Compound  Space group  Case  Functional  Remark  Highest zone-center phonon frequency [cm⁻¹]  expt.
Al2S3 (aluminum sulfide)  R-3c, rhombohedral  -  DFT-PBE  without LO-TO splitting  396  -
ordered Si0.5Ge0.5  P-6m2, hexagonal  -  GFN1-xTB (tight binding)  without LO-TO splitting  380  Si0.5Ge0.5 (diamond-type random alloy, Fd-3m): highest zone-centre phonon 490 cm⁻¹ (film, 300 K, Raman scattering)
Au3Cu  Pm-3m  +2% uniaxial strain along [001], other dimensions held  DFT-r2SCAN  without LO-TO splitting  150  -
BAlAsSb  Pmm2  -  MACE-MPA-0 (machine-learned potential)  doubtful: it relaxed to a cell whose proportions differ from the given one's by over 8%; without LO-TO splitting  414  -